{"compound": "rubidium lanthanum titanium oxide RbLaTi₂O₆", "space_group": "P4/mmm, #123", "method": "GGA-PBE", "energy of formation [eV/atom]": -3.02}
{"compound": "Fe4N", "space_group": "Pm-3m", "method": "GGA-PBE", "remark": "doubtful", "energy of formation [eV/atom]": -0.13, "experimental value": "formation enthalpy -10.9 kJ/mol, or -0.0226 eV per atom (at 298 K)"}